silicon monophosphide (SiP), 2D form by HSE06 -> calculated energy band gap 2.7 eV
Cd3S2Se (space group P3m1), (11-20) surface, 8.5 Å film by LDA -> conduction band minimum below the vacuum level 4.7 eV
TiAl5 (space group P-62m, #189) by PBEsol (remark: doubtful: it includes the strain energy of another functional's geometry) -> enthalpy of mixing ΔH_mix with respect to pure P63/mmc titanium and P63/mmc aluminum -88.14 meV per atom
(10-10)-oriented ordered Ge0.75Si0.25 surface (space group P6_3mc, #186), 13.9 Å film, hydrogen-capped by HSE06@PBE -> IP 4.7 eV
W2MoSi6 (space group C222, #21) by PET-OMat-S (machine-learned potential) -> Voigt–Reuss–Hill shear modulus 128.1 GPa, E_Hill 318.7 GPa, Hill-averaged Poisson ratio 0.244, polycrystalline P-wave velocity 6.639 km s⁻¹, S-wave velocity of the polycrystalline material 3.863 km s⁻¹, ΘD (elastic) 534.7 K
(001)-oriented rock-salt zirconium(III) nitride surface, 9.2 Å film by LDA -> average DOS within approximately ±0.2 eV of the Fermi level 0.445 states/eV per atom
BiSb3Se3Te3 (space group Cm, #8), 2D form, 1 layer by r2SCAN+D4 -> IP 5.2 eV
magnesium diiodide (MgI2), 2D form by LDA -> IP 6.5 eV
(11-20)-oriented ordered AlP0.75As0.25 surface (space group R3m, #160), 7.9 Å film by PBE -> surface formation energy 0.8 J m⁻²
tetragonal iron hemiboride by PBEsol -> average DOS within approximately ±0.4 eV of the Fermi level 0.878 states/eV per atom, DOS spin polarization near EF -6.10 %, max. atomic spin moment ms 1.678 Bohr magnetons; vs experimental value: ordered moment = 1.9 μB (tetragonal CuAl2-type, for Fe)
aluminium arsenide (AlAs), (110)-oriented surface, 6.0 Å film by PBEsol -> average nearest-neighbor distance 2.447 Å, film thickness measured between the outermost atomic centers 4.472 Å, smallest interatomic separation 2.433 Å
BiSI (space group Pnma), neutral S vacancy, 24-atom cell, from the pure elements by PBE -> formation enthalpy 1.3 eV